DFT results

Boltzmann equation in r2SCAN+rVV10 predicts that monoclinic Cd₂Sn₂SbP₃ in C2 has a share of the lattice thermal conductivity that is tunnelling between modes at 300 K by the Boltzmann equation in r2SCAN of 0.55 %, a ratio of the best direction's lattice thermal conductivity to the worst's at 300 K by the Boltzmann equation in r2SCAN of 1.21, a lattice thermal conductivity in its worst direction at 300 K by the Boltzmann equation in r2SCAN of 7.62 W/(m K), a mean width of the phonons, as a share of their frequency, at 300 K by the Boltzmann equation in r2SCAN of 0.83 % and a mean lattice thermal conductivity in r2SCAN with dispersion forces at 300 K of 8.4 W/(m K).

Boltzmann equation in r2SCAN+rVV10 predicts that monoclinic SnGeSeS in P2₁/m has a share of the lattice thermal conductivity that is tunnelling between modes at 300 K by the Boltzmann equation in r2SCAN of 2.75 %, a ratio of the best direction's lattice thermal conductivity to the worst's at 300 K by the Boltzmann equation in r2SCAN of 5.75, a lattice thermal conductivity in its worst direction at 300 K by the Boltzmann equation in r2SCAN of 1.02 W/(m K), a mean width of the phonons, as a share of their frequency, at 300 K by the Boltzmann equation in r2SCAN of 1.46 % and a mean lattice thermal conductivity at 300 K by the Boltzmann equation in r2SCAN of 3.01 W/(m K).

Boltzmann equation in r2SCAN gives rhombohedral GaAl₃As₄ in R3m a share of the lattice thermal conductivity that is tunnelling between modes at 300 K by the Boltzmann equation in r2SCAN of 0.43 %, a ratio of the best direction's lattice thermal conductivity to the worst's at 300 K by the Boltzmann equation in r2SCAN of 1.56, a lattice thermal conductivity in its worst direction at 300 K by the Boltzmann equation in r2SCAN of 34.23 W/(m K), a mean width of the phonons, as a share of their frequency, at 300 K by the Boltzmann equation in r2SCAN of 0.30 % and a mean lattice thermal conductivity in r2SCAN at 300 K of 46.9 W/(m K).

Boltzmann equation in r2SCAN predicts that tetragonal MgGa₂GeN₄ in I-42m has a share of the lattice thermal conductivity that is tunnelling between modes at 300 K by the Boltzmann equation in r2SCAN of 0.13 %, a ratio of the best direction's lattice thermal conductivity to the worst's at 300 K by the Boltzmann equation in r2SCAN of 1.01, a lattice thermal conductivity in r2SCAN at 300 K in the worst direction of 91.1 W/(m K), a mean width of the phonons, as a share of their frequency, at 300 K by the Boltzmann equation in r2SCAN of 0.41 % and a mean lattice thermal conductivity at 300 K by the Boltzmann equation in r2SCAN of 91.29 W/(m K).

Boltzmann equation in r2SCAN+rVV10 gives tetragonal ZnGa₂SnP₄ in I-42m a share of the lattice thermal conductivity that is tunnelling between modes at 300 K by the Boltzmann equation in r2SCAN of 0.15 %, a ratio of the best direction's lattice thermal conductivity to the worst's at 300 K by the Boltzmann equation in r2SCAN of 1.05, a lattice thermal conductivity in its worst direction at 300 K by the Boltzmann equation in r2SCAN of 50.66 W/(m K), a mean width of the phonons, as a share of their frequency, at 300 K by the Boltzmann equation in r2SCAN of 0.36 % and a mean lattice thermal conductivity in r2SCAN with dispersion forces at 300 K of 52.4 W/(m K).

Boltzmann equation in r2SCAN+rVV10 gives monoclinic Cd₂SbAs in P2₁/c a share of the lattice thermal conductivity that is tunnelling between modes at 300 K by the Boltzmann equation in r2SCAN of 27.00 %, a ratio of the best direction's lattice thermal conductivity to the worst's at 300 K by the Boltzmann equation in r2SCAN of 1.44, a lattice thermal conductivity in its worst direction at 300 K by the Boltzmann equation in r2SCAN of 0.45 W/(m K), a mean width of the phonons, as a share of their frequency, at 300 K by the Boltzmann equation in r2SCAN of 5.10 % and a mean lattice thermal conductivity at 300 K by the Boltzmann equation in r2SCAN of 0.57 W/(m K).

Boltzmann equation in r2SCAN+rVV10 predicts that tetragonal Cs₂CdGeTe₄ in I-42m has a share of the lattice thermal conductivity that is tunnelling between modes at 300 K by the Boltzmann equation in r2SCAN of 7.75 %, a ratio of the best direction's lattice thermal conductivity to the worst's at 300 K by the Boltzmann equation in r2SCAN of 2.02, a lattice thermal conductivity in its worst direction at 300 K by the Boltzmann equation in r2SCAN of 0.66 W/(m K), a mean width of the phonons, as a share of their frequency, at 300 K by the Boltzmann equation in r2SCAN of 2.71 % and a mean lattice thermal conductivity in r2SCAN with dispersion forces at 300 K of 0.89 W/(m K).

When ZrO2 (cubic, Fm-3m) is measured, the thermal conductivity is 2 W/(m K) (ceramic). Boltzmann equation in r2SCAN gives orthorhombic-I ZrO2 in Pbca a share of the lattice thermal conductivity that is tunnelling between modes at 300 K by the Boltzmann equation in r2SCAN of 6.04 %, a ratio of the best direction's lattice thermal conductivity to the worst's at 300 K by the Boltzmann equation in r2SCAN of 1.25, a lattice thermal conductivity in r2SCAN at 300 K in the worst direction of 9.40 W/(m K), a mean width of the phonons, as a share of their frequency, at 300 K by the Boltzmann equation in r2SCAN of 1.66 % and a mean lattice thermal conductivity at 300 K by the Boltzmann equation in r2SCAN of 10.87 W/(m K).

Boltzmann equation in r2SCAN+rVV10 predicts that SrBeI4 in I41/a has a share of the lattice thermal conductivity that is tunnelling between modes at 300 K by the Boltzmann equation in r2SCAN of 20.72 %, a ratio of the best direction's lattice thermal conductivity to the worst's at 300 K by the Boltzmann equation in r2SCAN of 1.98, a lattice thermal conductivity in its worst direction at 300 K by the Boltzmann equation in r2SCAN of 0.42 W/(m K), a mean width of the phonons, as a share of their frequency, at 300 K by the Boltzmann equation in r2SCAN of 3.33 % and a mean lattice thermal conductivity in r2SCAN with dispersion forces at 300 K of 0.70 W/(m K).

Boltzmann equation in r2SCAN predicts that monoclinic MgSn(PO₄)₂ in C2/m has a share of the lattice thermal conductivity that is tunnelling between modes at 300 K by the Boltzmann equation in r2SCAN of 3.16 %, a ratio of the best direction's lattice thermal conductivity to the worst's at 300 K by the Boltzmann equation in r2SCAN of 2.34, a lattice thermal conductivity in its worst direction at 300 K by the Boltzmann equation in r2SCAN of 4.53 W/(m K), a mean width of the phonons, as a share of their frequency, at 300 K by the Boltzmann equation in r2SCAN of 1.60 %, a mean lattice thermal conductivity at 300 K by the Boltzmann equation in r2SCAN of 8.10 W/(m K) and a mean lattice thermal conductivity in r2SCAN at 300 K in grains of 20 nm of 3.5 W/(m K).

Boltzmann equation in r2SCAN gives delafossite CuInO2 in R-3m a share of the lattice thermal conductivity that is tunnelling between modes at 300 K by the Boltzmann equation in r2SCAN of 0.37 %, a ratio of the best direction's lattice thermal conductivity to the worst's at 300 K by the Boltzmann equation in r2SCAN of 1.41, a lattice thermal conductivity in its worst direction at 300 K by the Boltzmann equation in r2SCAN of 26.56 W/(m K), a mean width of the phonons, as a share of their frequency, at 300 K by the Boltzmann equation in r2SCAN of 1.11 % and a mean lattice thermal conductivity in r2SCAN at 300 K of 30.2 W/(m K).

Boltzmann equation in r2SCAN predicts that trigonal Ag₂AuSn₅P₆ in P-3m1 has a share of the lattice thermal conductivity that is tunnelling between modes at 300 K by the Boltzmann equation in r2SCAN of 23.48 % and a mean width of the phonons, as a share of their frequency, at 300 K by the Boltzmann equation in r2SCAN of 7.33 %.

Boltzmann equation in r2SCAN predicts that layered perovskite calcium pyroniobate in P2₁ has a share of the lattice thermal conductivity that is tunnelling between modes at 300 K by the Boltzmann equation in r2SCAN of 34.13 %, a ratio of the best direction's lattice thermal conductivity to the worst's at 300 K by the Boltzmann equation in r2SCAN of 1.89, a lattice thermal conductivity in its worst direction at 300 K by the Boltzmann equation in r2SCAN of 1.64 W/(m K), a mean width of the phonons, as a share of their frequency, at 300 K by the Boltzmann equation in r2SCAN of 2.92 % and a mean lattice thermal conductivity in r2SCAN at 300 K of 2.4 W/(m K).

Boltzmann equation in r2SCAN predicts that monoclinic Cs₂LiBiO₃ in P2₁/m has a share of the lattice thermal conductivity that is tunnelling between modes at 300 K by the Boltzmann equation in r2SCAN of 19.00 %, a ratio of the best direction's lattice thermal conductivity to the worst's at 300 K by the Boltzmann equation in r2SCAN of 2.20, a lattice thermal conductivity in its worst direction at 300 K by the Boltzmann equation in r2SCAN of 0.53 W/(m K), a mean width of the phonons, as a share of their frequency, at 300 K by the Boltzmann equation in r2SCAN of 5.80 % and a mean lattice thermal conductivity in r2SCAN at 300 K of 0.78 W/(m K).

Boltzmann equation in r2SCAN+rVV10 predicts that Pt2IrTeSe5 in Cm has a share of the lattice thermal conductivity that is tunnelling between modes at 300 K by the Boltzmann equation in r2SCAN of 0.66 % and a mean width of the phonons, as a share of their frequency, in r2SCAN at 300 K of 0.3 %.

Boltzmann equation in r2SCAN predicts that trigonal Cs₂Sr₂SbAsO₆ in P-3 has a share of the lattice thermal conductivity that is tunnelling between modes at 300 K by the Boltzmann equation in r2SCAN of 15.20 %, a ratio of the best direction's lattice thermal conductivity to the worst's at 300 K by the Boltzmann equation in r2SCAN of 3.48, a lattice thermal conductivity in its worst direction at 300 K by the Boltzmann equation in r2SCAN of 0.46 W/(m K), a mean width of the phonons, as a share of their frequency, at 300 K by the Boltzmann equation in r2SCAN of 3.22 % and a mean lattice thermal conductivity in r2SCAN at 300 K of 1.23 W/(m K).

Boltzmann equation in r2SCAN gives cubic La₃In₂Ga₃O₁₂ in Ia-3d a share of the lattice thermal conductivity that is tunnelling between modes at 300 K by the Boltzmann equation in r2SCAN of 13.19 %, a ratio of the best direction's lattice thermal conductivity to the worst's at 300 K by the Boltzmann equation in r2SCAN of 1.00, a lattice thermal conductivity in its worst direction at 300 K by the Boltzmann equation in r2SCAN of 7.58 W/(m K), a mean width of the phonons, as a share of their frequency, at 300 K by the Boltzmann equation in r2SCAN of 1.54 %, a mean lattice thermal conductivity at 300 K by the Boltzmann equation in r2SCAN of 7.58 W/(m K) and a mean lattice thermal conductivity in r2SCAN at 300 K in grains of 20 nm of 2.3 W/(m K).

Boltzmann equation in r2SCAN gives LaAgO2 in R-3m a share of the lattice thermal conductivity that is tunnelling between modes at 300 K by the Boltzmann equation in r2SCAN of 1.36 %, a ratio of the lattice thermal conductivity in r2SCAN at 300 K in the best direction to that in the worst of 1.2, a lattice thermal conductivity in r2SCAN at 300 K in the worst direction of 7.79 W/(m K), a mean width of the phonons, as a share of their frequency, in r2SCAN at 300 K of 2.7 % and a mean lattice thermal conductivity at 300 K by the Boltzmann equation in r2SCAN of 8.31 W/(m K).

Boltzmann equation in r2SCAN predicts that tetragonal platinum(II) sulfide in P4₂/m has a share of the lattice thermal conductivity that is tunnelling between modes at 300 K by the Boltzmann equation in r2SCAN of 0.30 %, a ratio of the best direction's lattice thermal conductivity to the worst's at 300 K by the Boltzmann equation in r2SCAN of 1.09, a lattice thermal conductivity in its worst direction at 300 K by the Boltzmann equation in r2SCAN of 30.02 W/(m K), a mean width of the phonons, as a share of their frequency, at 300 K by the Boltzmann equation in r2SCAN of 0.15 % and a mean lattice thermal conductivity in r2SCAN at 300 K of 31.9 W/(m K).

Boltzmann equation in r2SCAN+rVV10 gives Be9Sb2SiTe8 in Pmm2 a share of the lattice thermal conductivity that is tunnelling between modes at 300 K by the Boltzmann equation in r2SCAN of 0.38 %, a ratio of the best direction's lattice thermal conductivity to the worst's at 300 K by the Boltzmann equation in r2SCAN of 2.65, a lattice thermal conductivity in its worst direction at 300 K by the Boltzmann equation in r2SCAN of 16.52 W/(m K), a mean width of the phonons, as a share of their frequency, at 300 K by the Boltzmann equation in r2SCAN of 0.30 % and a mean lattice thermal conductivity in r2SCAN with dispersion forces at 300 K of 34.3 W/(m K).

Boltzmann equation in r2SCAN predicts that orthorhombic BeGeN₂ in Pmc2₁ has a share of the lattice thermal conductivity that is tunnelling between modes at 300 K by the Boltzmann equation in r2SCAN of 0.00 %, a ratio of the best direction's lattice thermal conductivity to the worst's at 300 K by the Boltzmann equation in r2SCAN of 2.07, a lattice thermal conductivity in its worst direction at 300 K by the Boltzmann equation in r2SCAN of 56.17 W/(m K), a mean width of the phonons, as a share of their frequency, at 300 K by the Boltzmann equation in r2SCAN of 0.20 % and a mean lattice thermal conductivity in r2SCAN at 300 K of 77.7 W/(m K).

Boltzmann equation in r2SCAN gives orthorhombic La₃BiO₇ in Cmcm a share of the lattice thermal conductivity that is tunnelling between modes at 300 K by the Boltzmann equation in r2SCAN of 14.86 %, a ratio of the best direction's lattice thermal conductivity to the worst's at 300 K by the Boltzmann equation in r2SCAN of 1.69, a lattice thermal conductivity in its worst direction at 300 K by the Boltzmann equation in r2SCAN of 2.43 W/(m K), a mean width of the phonons, as a share of their frequency, at 300 K by the Boltzmann equation in r2SCAN of 4.53 % and a mean lattice thermal conductivity in r2SCAN at 300 K of 3.2 W/(m K).

Measurements on GaAs0.25Sb0.75 (alloy, F-43m) find a thermal conductivity of 0.058 W/(cm K) (ceramic, 300 K, total, hot pressed). Boltzmann equation in r2SCAN+rVV10 predicts that tetragonal Ga₄Sb₃As in I-42m has a share of the lattice thermal conductivity that is tunnelling between modes at 300 K by the Boltzmann equation in r2SCAN of 1.00 %, a ratio of the best direction's lattice thermal conductivity to the worst's at 300 K by the Boltzmann equation in r2SCAN of 1.15, a lattice thermal conductivity in its worst direction at 300 K by the Boltzmann equation in r2SCAN of 19.94 W/(m K), a mean width of the phonons, as a share of their frequency, at 300 K by the Boltzmann equation in r2SCAN of 0.50 % and a mean lattice thermal conductivity at 300 K by the Boltzmann equation in r2SCAN of 21.94 W/(m K).

When SnS2 (P-3m1) is measured, the thermal conductivity is 3.45 W/(m K) (nanostructure, 16 nm, in the basal plane, 295 K, microfabricated thermoelectric measurement platform). Boltzmann equation in r2SCAN+rVV10 predicts that rhombohedral tin disulfide in R-3m has a share of the lattice thermal conductivity that is tunnelling between modes at 300 K by the Boltzmann equation in r2SCAN of 1.00 %, a mean width of the phonons, as a share of their frequency, at 300 K by the Boltzmann equation in r2SCAN of 1.90 % and a mean lattice thermal conductivity in r2SCAN with dispersion forces at 300 K of 10.2 W/(m K).